r²SCAN+rVV10 predicts that rhombohedral PtCoO₂ in R-3m has a mean atomic volume of 10.1 Å³/atom.
r²SCAN gives spinel BeP₂N₄ a mean atomic volume of 7.6 Å³/atom.
In the lab, LiBF4 (P3121) shows a volume of 12.67 Å³/atom (200 K, diffraction). r²SCAN+rVV10 gives LiBF4 in Cc a mean atomic volume of 13.7 Å³/atom.
r²SCAN gives DyPt2Ga2 in P4/nmm a mean atomic volume of 18.2 Å³/atom.
When Co2Ge3Se3 (R3) is measured, the volume is 17.86 Å³/atom (diffraction). r²SCAN+rVV10 predicts that ternary skutterudite Co₂Ge₃Se₃ has a mean atomic volume of 17.6 Å³/atom.
B3LYP gives rhombohedral W₂BeMgN₄ in R3m a mean atomic volume of 9.5 Å³/atom.
As measured, AlSb (F-43m) has a volume of 28.86 Å³/atom (diffraction). r²SCAN gives zinc-blende AlSb (no spin) a mean atomic volume of 29.4 Å³/atom.
r²SCAN+rVV10 gives trigonal NbAuHg₂F₆ in P-31m a mean atomic volume of 15.3 Å³/atom.
r²SCAN+rVV10 predicts that BiSbCl4 in P1 has a mean atomic volume of 28.0 Å³/atom.
r²SCAN gives monoclinic AuCaLiK₂ in P2₁/m a mean atomic volume of 41.8 Å³/atom.
Measurements on KCO3 (P21/c) find a volume of 15.33 Å³/atom (diffraction). PBEsol predicts that monoclinic KCO₃ in C2/c has a mean atomic volume of 15.6 Å³/atom.
r²SCAN predicts that cubic RuTcSi₂ in Fm-3m has a mean atomic volume of 12.5 Å³/atom.
r²SCAN+rVV10 predicts that hexagonal Pd₃NaTe₂ in P6/mmm has a mean atomic volume of 22.0 Å³/atom.
r²SCAN gives hexagonal Ga₂Ni₃Ge in P6/mmm a mean atomic volume of 13.9 Å³/atom.
r²SCAN+rVV10 gives hexagonal AgNd₃SiSe₇ in P6₃ a mean atomic volume of 24.7 Å³/atom.
r²SCAN gives monoclinic NaHSe in P2₁/m a mean atomic volume of 19.3 Å³/atom.